formula	space group	system	theory	remark	highest Γ-point phonon frequency [cm^-1]	measured
orthorhombic Cd2MgS3	Immm	-	PET-OMAD-S (machine-learned potential)	without LO-TO splitting	257	-
1T-SnSe2	P-3m1	+1.12% shear strain between [11-20] and [0001]	r2SCAN+D3(BJ)	without LO-TO splitting	251	-
Pb3SnSeTe3	P4/mmm	+3% biaxial strain in the (001) plane, other dimensions held	GAM	without LO-TO splitting	106	-
cubic InSSc3	Pm-3m	-	DFT-PBEsol	without LO-TO splitting	528	-
tetragonal BaNiSn3	I4mm	-	PET-OMat-S (machine-learned potential)	without LO-TO splitting	189	-
ScNbW4	F-43m	-	DFT-PBEsol	without LO-TO splitting	283	-
trigonal O6Os2Sr	P-31m	(0001) biaxial strain, ε_∥ = +1.5%, ε_⊥ = 0	DFT-r2SCAN	without LO-TO splitting	668	-
GeSe	P3m1	-	r2SCAN+rVV10	without LO-TO splitting	267	GeSe (gamma, hexagonal layered, P63mc): highest zone-centre phonon = 269 cm⁻¹ (Raman spectroscopy)
tetragonal NbPt4W3	I4/mmm	-	HSE12	without LO-TO splitting	214	-
HgAl2SeTe3	P1	-	PET-OMat-S (machine-learned potential)	without LO-TO splitting	336	-
cubic Al3CdN	Pm-3m	using the CdSc3N cell parameters	MACE-MPA-0 (machine-learned potential)	without LO-TO splitting	194	-
rhombohedral KLaO2	R3m	-	DFT-r2SCAN	without LO-TO splitting	422	-